GAM run on orthorhombic CsTl4I5 (space group Immm, #71) finished: calculated smallest direct gap = 2.492 eV
PBEsol run on orthorhombic Ti3Ni4Ge2SnSi (space group Imm2, #44) finished: volume = 14.0 Å³/atom
r2SCAN+rVV10 run on monoclinic dicobalt diphosphate(110) surface (space group C2/m, #12), thickness t = 10.0 Å finished: net moment = 0.55 μB/atom
PBEsol run on trigonal ordered NaNbSe1.5S0.5(11-20) surface (space group P3m1, #156), thickness t = 5.2 Å finished: calculated smallest direct gap = 0.148 eV
MS1 run on monoclinic Bi2Se3O10 (space group C2/c, #15), Au replacing Se (4-fold site), 1 out of 6 finished: net spin moment of the cell = 3 μB, largest spin moment on one atom = 0.495 μB
MACE-MPA-0 (machine-learned potential) run on triclinic MoPt2Se4STe (space group P1, #1) (remark: doubtful: it includes the strain energy of another functional's geometry) finished: energy of mixing from MoPt2Se5Te and MoPt2S5Te in the Cm structure = -6.279 meV/atom
r²SCAN run on L12 Pt3Ag (space group Pm-3m, #221), Nb replacing Pt, 1 out of 24 finished: lattice constant a = 3.974 Å, mean distance from the doped site to its 12 nearest neighbours = 2.782 Å, change in volume per atom = 0.485 %
SevenNet-0 (machine-learned potential) run on TiAl2 (space group Cmmm), Cu substituting for Al (site 3 of 3), 1 in 24 finished: substitution energy = 0.46 eV
LDA run on tetragonal ZrTiAg (space group P4/nmm, #129) finished: density of states within about 0.4 eV of the Fermi level = 0.887 states/eV per atom
PBEsol run on rhombohedral Ca4PdAu2Ag (space group R-3m, #166) finished: elastic constant C33 = 91.98 GPa, elastic constant C44 = 19.32 GPa, Poisson's ratio (Hill average) = 0.323, longitudinal speed of sound in a polycrystal = 3.413 km/s, transverse speed of sound in a polycrystal = 1.747 km/s, elastic Debye temperature = 206.1 K
GW (G0W0@PBE) run on Sr2HfSe4 (space group P21/m) finished: calculated band gap = 3.29 eV
rev-vdW-DF2 run on L12 TaCo3 (space group Pm-3m), Sn substituting for Ta, 1 in 8 finished: density of states within about 0.4 eV of the Fermi level = 1.163 states/eV per atom
r²SCAN run on tetragonal Ba3InSe4Cl (space group I4/mcm, #140) finished: lattice constant a = 8.606 Å, lattice constant c = 15.21 Å; vs observed: a = 8.536, c = 15.015 Å (153 K, diffraction)
PBEsol run on orthorhombic ordered GaP0.5Sb0.5 (space group Pmn2_1, #31) finished: energy of formation = -0.19 eV/atom
PET-OMAD-S (machine-learned potential) run on orthorhombic Sr2Sc2CuAgTe6 (space group Amm2, #38) finished: bulk modulus = 41 GPa
r²SCAN run on cubic La3GaO (space group Pm-3m, #221), B replacing O, 1 out of 8 finished: density of states within about 0.4 eV of the Fermi level = 0.608 states/eV per atom